Q: What does DFT-r2SCAN give for LiMoO3 in P-1?
A: The density is 4.76 g/cm^3, the E_coh is 5.27 eV per atom and the density of states at the Fermi level is 0.106 per eV per atom.

Task: estimate the DFT-r2SCAN result for hexagonal lithium calcium hexafluoroaluminate in P6_322.
Answer: theoretical energy gap 8.58 eV
Experimentally, LiCaAlF6 (P-31c) has an optical gap of 11.07 eV (VUV absorption edge at 112 nm).

Q: What does DD-RSH-CAM with spin-orbit coupling give for Rb2CaMgI6 in Fm-3m?
A: The theoretical difference between the lowest direct and fundamental band gaps (E_dir − Eg) in DD-RSH-CAM is 0.00 eV.

Task: estimate the DFT-r2SCAN result for DyAgSb2 in P4/nmm (remark: 4f moments left out).
Answer: net magnetization 0.00 μB/atom
Measurements on DyAgSb2 (P4/nmm) find a saturation moment per atom of 2.525 μB (in a saturating field, in the basal plane, 2 K, magnetisation).

Q: What does DFT-r2SCAN give for tetragonal BaPt4B4 in I4/m?
A: The formation energy from the elements is -0.46 eV per atom.

Q: What does DFT-PBE give for tetragonal Rb4CrS4 in P-42_1c?
A: The density is 2.85 g/cm^3, the decomposition energy (negative if stable) is -45 meV/atom and the E_coh is 3.15 eV per atom.

Task: estimate the DFT-PBE result for Ag2Ba9S8 in R-3m.
Answer: net magnetization 0.00 μB/atom

Task: estimate the r²SCAN+rVV10 result for tetragonal Cs2TeI5Br in I4mm.
Answer: formation energy from the elements -1.00 eV per atom

Task: estimate the DFT-PBE result for monoclinic lithium metahafnate in C2/c.
Answer: theoretical Eg (direct) 4.45 eV

Q: What does DFT-PBE give for cubic Fe2Sn in Fd-3m?
A: The density is 8.60 g/cm^3, the E_coh is 4.17 eV per atom and the density of states at the Fermi level is 1.04 per eV per atom.

Q: What does r²SCAN+U give for monoclinic KSr2CoO4 in C2/c?
A: The net magnetization is 0.50 μB/atom.

Task: estimate the r²SCAN+rVV10 result for orthorhombic sodium iron trifluoride in Cmcm.
Answer: maximum local moment m_max 3.43 Bohr magnetons, Js 0.00 T and E(lowest non-FM order) − E(FM) -16 meV per magnetic atom
In experiments on NaFeF3 (Pnma), the ordered moment is 4.25 μB (for Fe, at 2 K, by neutron diffraction, on a powder).

Task: estimate the r²SCAN+U+rVV10 result for LiCd13Ti6Cl38 in R-3.
Answer: theoretical energy gap 0.00 eV

Q: What does DFT-r2SCAN give for KTaF6 in P63/mmc?
A: The net magnetization is 0.00 μB/atom.

Task: estimate the DFT-r2SCAN result for Mg3FeAl9Si5 in P-62m.
Answer: formation energy from the elements -0.07 eV per atom

Task: estimate the r²SCAN+rVV10 result for BaF2·H2O in Imm2.
Answer: net magnetization 0.00 μB/atom